Computed values

C6H6Ga2F2O4 (P-1) was studied in r2SCAN+D3(BJ), where its calculated E<sub>g</sub> equals 3.69 eV.

BaSrAg<sub>2</sub>Au<sub>2</sub>Sn<sub>2</sub>Se<sub>8</sub> (P2) (+2% biaxial strain parallel to (001), zero out-of-plane strain) was studied in PBEsol (remark: doubtful: the gap is so narrow that the bands may be crossed or inverted), where its calculated E<sub>g</sub> equals 0.04 eV.

Nb5Bi (Cmmm) was studied in LDA, where its D(E) averaged from about 0.2 eV below to about 0.2 eV above E<sub>F</sub> equals 0.869 states/eV per atom.

CaRh3Sn2 (P6/mmm) was studied in HSE06, where its single-crystal elastic constant C44 equals 76.80 GPa, its Poisson's ratio (Hill) equals 0.274, its longitudinal sound velocity v<sub>l</sub> (polycrystalline) equals 5.104 km/s, its transverse acoustic velocity v<sub>T</sub> in polycrystalline form equals 2.847 km/s and its Debye characteristic temperature from elastic data equals 349.6 K.

Within PBEsol, NbIr (P4/mmm) (-2.4% biaxial strain in the (100) plane, other dimensions held) is found to have a D(E) averaged from about 0.2 eV below to about 0.2 eV above E<sub>F</sub> of 0.745 states/eV per atom, an average Fermi velocity of 6.623 10⁵ m/s, a strain energy of 42.20 meV/atom and a mean biaxial stress (tension positive) of -18.73 GPa.

chromium(II) selenide (CrSe) (P6<sub>3</sub>/mmc) was studied in PBEsol+SOC, where its D(E) averaged from about 0.2 eV below to about 0.2 eV above E<sub>F</sub> equals 0.718 states/eV per atom, its largest local magnetic moment (spin contribution) equals 3.157 μ_B and its maximum on-site orbital magnetic moment (absolute value) equals 0.007 μ_B. Experimentally, it has an ordered moment of 2.9 μB (powder, for Cr, in the basal plane, neutron diffraction).

Within r2SCAN, Ni<sub>5</sub>CoCu<sub>4</sub>Bi<sub>2</sub> (Cm) (remark: doubtful: it relaxed to a cell whose proportions differ from the given one's by over 8%) is found to have an enthalpy of formation of 0.20 eV per atom.

Ti<sub>6</sub>CuTe<sub>2</sub> (P-62m) (lattice parameters set to Zr<sub>6</sub>CuTe<sub>2</sub> values) was studied in r2SCAN+SOC, where its D(E) averaged from about 0.2 eV below to about 0.2 eV above E<sub>F</sub> equals 0.848 states/eV per atom.

Within mBEEF, Au<sub>2</sub>Cu (Cmcm) ((001)-plane biaxial strain: +2%) is found to have a D(E) averaged from about 0.2 eV below to about 0.2 eV above E<sub>F</sub> of 0.281 states/eV per atom.

Co<sub>4</sub>SSe<sub>3</sub> (Pmn2<sub>1</sub>) was studied in r2SCAN, where its average volume per atom equals 15.6 Å^3/atom.

BSe (Fmm2) was studied in r2SCAN+rVV10, where its average volume per atom equals 16.5 Å^3/atom.

Within PBEsol, WV<sub>2</sub>Ge<sub>2</sub>Si<sub>4</sub> (C2/m) is found to have a D(E) averaged from about 0.2 eV below to about 0.2 eV above E<sub>F</sub> of 0.362 states/eV per atom.

Ta<sub>6</sub>Ni<sub>7</sub> (R-3m) was studied in r2SCAN, where its average volume per atom equals 13.6 Å^3/atom.

Within HSE06, CrSn2 (P6222) (+0.75% biaxial strain in the (0001) plane) is found to have a magnetization M of 1.18 μ_B/atom.

NiPdTi<sub>2</sub> (Pm) was studied in EAM (force field) (remark: doubtful), where its bulk modulus K equals 128 GPa.

Ni<sub>2</sub>SnSb (P-6m2) was studied in OFR2, where its average volume per atom equals 16.8 Å^3/atom.

Within LAK, FrRb<sub>2</sub>SbTe<sub>4</sub> (I-42m) (remark: doubtful: it includes the strain energy of another functional's geometry) is found to have an enthalpy of formation of -0.79 eV per atom.

NiNb (Pm-3m) was studied in HSE06, where its D(E) averaged from about 0.2 eV below to about 0.2 eV above E<sub>F</sub> equals 1.200 states/eV per atom and its average Fermi velocity equals 3.729 10⁵ m/s.

uranium antimonide (USb) (Fm-3m) was studied in PET-OMat-S (machine-learned potential), where its average volume per atom equals 30.1 Å^3/atom. Measurements on USb (Fm-3m) find a volume of 29.66 Å³/atom (diffraction).

Within HSE06, α-vanadium pentoxide ([001]–[010] shear strain: +4.5%) (remark: doubtful: it relaxed to a cell whose proportions differ from the given one's by over 8%) is found to have a calculated E<sub>g</sub> of 3.65 eV. Experimentally, unstrained V2O5 (Pmmn) has an optical gap of 2.31 eV (powder, diffuse reflectance).

Na<sub>2</sub>H<sub>4</sub>InO<sub>4</sub>Br (P4/nmm) was studied in SCAN (remark: doubtful: it includes the strain energy of another functional's geometry), where its enthalpy of formation equals -1.46 eV per atom.

CsK<sub>2</sub>Ag<sub>3</sub>C<sub>6</sub> (C2/m) was studied in HSE06, where its mass density equals 3.091 g/cm^3, its mean nearest-neighbour distance equals 1.914 Å, its unit cell dimension a equals 12.32 Å, its b-axis lattice constant equals 6.451 Å, its cell length c equals 8.307 Å and its lattice parameter β (conventional cell) equals 99.21 deg.

Mg2IrZnO6 (R3) was studied in r2SCAN, where its average volume per atom equals 10.4 Å^3/atom.

Within SCAN+rVV10, yttrium heptatantalate (YTa<sub>7</sub>O<sub>19</sub>) (P-6c2) ((0001)-plane biaxial strain: +0.5%) is found to have a calculated minimum direct band gap of 3.710 eV.